Computed values

compound; symmetry; functional; result; experiment
gamma-silver(I) iodide; -; r²SCANh; computed minimum vertical gap between the valence and conduction bands 2.47 eV; band gap 2.8 eV (zincblende)
Heusler AlHfPd2; Fm-3m, No. 225; HSE06+D3; TD 203 K; Debye temperature 182 K (polycrystal, calorimetric, T³ term of the low-temperature heat capacity)